DFT results

Q: What does optB88-vdW give for MoSeTe (Pm, #6)?
A: The volume per atom is 24.9 A^3/atom.

Q: What does SCAN+rVV10 give for Mg3O2Se (Cc)?
A: The calculated bandgap energy is 2.44 eV.

Q: What does r²SCAN give for GaAl2N2P (P3m1, #156) (under uniaxial strain of -0.75% in the [11-20] direction)?
A: The electronic DOS in a window of about ±0.2 eV centered on the Fermi energy is 0.061 states/eV per atom, the orientationally averaged ρλ figure of merit is 90.03 10⁻¹⁶ Ω m², the strain energy is 0.471 meV per atom and the applied uniaxial stress (σ > 0 for tension) is -1.361 GPa.

Task: estimate the r²SCAN result for fergusonite LuNbO4 (C2/c).
Answer: volume per atom 11.9 A^3/atom

Task: estimate the r²SCAN result for AgPt2Ga (I4/mmm).
Answer: volume per atom 15.3 A^3/atom

Q: What does HSE03 give for ScTi4Cu (P4/mmm, #123)?
A: The electronic DOS in a window of about ±0.2 eV centered on the Fermi energy is 0.495 states/eV per atom.

Task: estimate the HSE06 result for InScO2 (R-3m, #166).
Answer: lowest zone-center optical phonon frequency (negative if imaginary) 115.4 cm⁻¹

Task: estimate the rVV10 result for Ge3O4 (P21/c, #14).
Answer: volume per atom 13.7 A^3/atom

Q: What does r²SCAN give for SrMgSb (I4/mmm) (at 8 GPa) (remark: without LO-TO splitting)?
A: The highest Γ-point phonon frequency is 273 cm⁻¹.

Measurements on In0.75Al0.25P (alloy, P63mc) find a band gap of 2.05 eV (nanostructure, 300 K, cathodoluminescence).
Q: What does GW (G0W0@HSE06) give for ordered In0.75Al0.25P (Pm, #6)?
A: The calculated bandgap energy is 2.16 eV.

Q: What does MACE-MPA-0 (machine-learned potential) give for Ga2SeTe2 (Imm2, #44)?
A: The formation enthalpy is -0.44 eV atom⁻¹.

Q: What does r²SCAN give for LuZnSn2 (P4/nmm, #129)?
A: The calculated bandgap energy is 0.00 eV.